Computed values

## rutile tin(IV) oxide (P42/mnm)
DFT-PBE results
unit-cell parameter a: 4.829 Å
cell parameter along the c axis: 3.239 Å
calculated density: 6.627 g/cm3
average nearest-neighbour interatomic distance: 2.090 Å
measured: a = 4.738, c = 3.187 Å (cassiterite), density = 6.99 g/cm³ (cassiterite, gem-quality mineral)

## Al3As2Sb (I-4m2), on the lattice of Ga3As2Sb
PET-MAD-S 1.6 (machine-learned potential) results
bulk modulus B: 64 GPa

## HfCrN (Cmmm), +2.25% [100]/[001] shear strain
DFT-PBE results
theoretical bandgap energy: 0.0 eV

## MgLa2CrO6 (R-3)
DFT-PBE results
calculated density: 6.229 g/cm3
average nearest-neighbour interatomic distance: 2.038 Å
unit-cell parameter a: 5.574 Å
cell parameter along the c axis: 13.38 Å
mean distance between the chromium site and the 6 closest atoms: 1.924 Å

## SnMgO2 (Imma)
rev-vdW-DF2 results
distance from oxygen to the furthest atom in its first coordination sphere: 2.229 Å

## CaZrPd2Pb (Cmmm), under 3 GPa
PET-OMAD-S (machine-learned potential) results
volume: 20 Å³ per atom

## ordered Cd0.5Zn0.5Te (P3m1)
DFT-PBEsol results
conduction-band effective mass: 0.07 m_e

## PtCo7Ge7Si (Cm), (010) plane strained biaxially by -3%
DFT-PBEsol results
remark: doubtful
mean density of states in a window of roughly ±0.4 eV centred on E_F: 0.627 states/eV per atom

## cadmium dolomite (CdMgC2O6)
DFT-PBEsol results
ε_s: 8

## TiMoS4 (P-6m2), -1.5% strain applied along the [1-100] axis
GFN1-xTB (tight binding) results
remark: doubtful: it relaxed to a cell whose proportions differ from the given one's by over 8%
total energy per atom referenced to zero strain: 1.473 meV/atom
σ (uniaxial, tension positive): -1.866 GPa

## thallium monoiodide (TlI) (F-43m)
DFT-PBE results
volume: 63 Å³ per atom
measured: TlI (Pm-3m): volume = 36.99 Å³/atom (diffraction)

## Sr2HfRuO6 (P4/mmm), +3% biaxial strain in the (110) plane, other dimensions held
DFT-PBE results
theoretical bandgap energy: 0.0 eV

## FePtNi (P3m1)
MACE-MPA-0 (machine-learned potential) results
volume: 13 Å³ per atom

## strontium titanium trioxide (SrTiO3) (P63/mmc), -1% strain applied along the [1-100] axis
DFT-PBEsol results
volume: 12 Å³ per atom
measured: unstrained SrTiO3 (Pm-3m): volume = 11.91 Å³/atom (diffraction)

## hexagonal MnNiGe (P63/mmc), +3% strain applied along the [1-100] axis
MACE-MPA-0 (machine-learned potential) results
total energy per atom referenced to zero strain: 6.095 meV/atom
σ (uniaxial, tension positive): 4.829 GPa

## Ni3Cu3Sn2 (Pm), -3% uniaxial strain along [001]
MACE-MPA-0 (machine-learned potential) results
total energy per atom referenced to zero strain: 5.958 meV/atom
σ (uniaxial, tension positive): -5.085 GPa